Calculated properties

Crystal  Symmetry  System  Functional  Result  lab value
rhombohedral MnAl<sub>2</sub>B<sub>6</sub> (manganese aluminum boride)  R-3m  -  r2SCAN  total magnetic moment per atom 0.34 μB per atom  -
hexagonal palladium silicide  P6<sub>3</sub>/mmc  at 1.5 GPa  AM05  average volume per atom 13.6 Å³ per atom  Pd2Si (P-62m) at ambient pressure: volume = 13.94 Å³/atom (diffraction)